DFT results

strontium nickel germanide (SrNiGe) in Pnma, orthorhombic by r2SCAN => volume 23 Å³ per atom [experiment: volume 22.71 Å³/atom (293 K, diffraction)]
titanium tantalum tin carbide (Ti3TaSn2C2) in P3m1, trigonal by r2SCAN => volume 15 Å³ per atom